We ran DFT-LDA on PtPdSi₂ (Pmn2₁) (under biaxial strain of -1% in the (001) plane) and found that its longest distance from Pd to its first shell of neighbours is 2.885 Å and its strain normal to the (001) plane is 1.039 %. In the lab, unstrained MgTiO3 (geikielite, R-3) shows a band gap of 3.7 eV. When MgTiO₃ (magnesium titanate) (R3c) (with the lattice vectors of MgSiO₃) is calculated with GGA-PBEsol, the computed smallest direct gap is 3.902 eV. When Mo₃CrN₄ (P2/m) is calculated with GGA-PBEsol (remark: doubtful), the lattice constant a is 4.844 Å, the lattice constant b is 2.804 Å, the lattice constant c is 5.513 Å, the density is 8.781 g/cm³, the mean distance to the nearest neighbour is 2.096 Å and the β of the conventional cell is 90.05 °. We ran r²SCAN on rock-salt calcium telluride (-2% [001] uniaxial strain) (remark: without LO-TO splitting) and found that its highest zone-center phonon frequency is 185 cm⁻¹. We ran GGA-PBE on ordered MnS₀.₅Te₀.₅ (P2₁/m) (-1.6% [001] uniaxial strain) and found that its volume is 20.0 Å³ per atom. When cassiterite (tin dioxide) (under biaxial strain of +3.6% in the (001) plane) is calculated with rigid-ion Morse (force field), the energy relative to the unstrained cell is 36.54 meV/atom and the mean in-plane stress, positive in tension is 12.79 GPa. We ran GGA-PBE on EuZnAlP2 (P2/m) and found that its largest spin moment on one atom is 6.553 μB and its energy relative to the P21/m order is -2.480 meV/atom. When ordered WSn₀.₅Ge₀.₅O₄ (Cmm2) is calculated with GGA-PBEsol, the density is 7.468 g/cm³, the mean distance to the nearest neighbour is 1.930 Å, the lattice constant a is 6.717 Å, the lattice constant b is 6.806 Å, the lattice constant c is 6.683 Å and the mean distance from the W site to its 6 nearest neighbours is 1.954 Å. When Mg₂Co₃Ni₃C₂ (P4̄m2) (under biaxial strain of +1.5% in the (001) plane) is calculated with DFT-LDA, the density of states within about 0.2 eV of the Fermi level is 0.606 states/eV per atom, the energy relative to the unstrained cell is 6.610 meV/atom and the mean in-plane stress, positive in tension is 6.654 GPa. We ran GGA-PBEsol on PdAuSn₈ (C222) (under biaxial strain of -1% in the (001) plane) (remark: doubtful: the k-mesh, or the interpolation on it, may be too coarse) and found that its density of states within about 0.2 eV of the Fermi level is 0.370 states/eV per atom. We ran DFT-LDA on WRe₃Se₂Te₆ (P3m1) and found that its net magnetic moment is 0.08 μB per atom. In the lab, TiSe2 (P-3m1) shows a volume of 21.60 Å³/atom (diffraction). We ran rVV10 on 1T-titanium diselenide and found that its volume is 22.4 Å³ per atom. We ran revPBE on Hf₂Si₂PI (P4mm) (remark: doubtful) and found that its density of states within about 0.2 eV of the Fermi level is 0.244 states/eV per atom. When AgNO₃ (silver nitrate) (R3̄c) (with the lattice vectors of NaNO₃) is calculated with r²SCAN (remark: doubtful), the hole mass (harmonic mean over directions) is 2.474 m_e. We ran GGA-PBEsol on Ru₂PtNiGe₄ (Pm) and found that its computed band gap is 0.00 eV. When Zr₅Te₂Se₂ (C2/m) (under biaxial strain of +2% in the (100) plane) is calculated with GGA-PBEsol, the density of states within about 0.2 eV of the Fermi level is 0.576 states/eV per atom.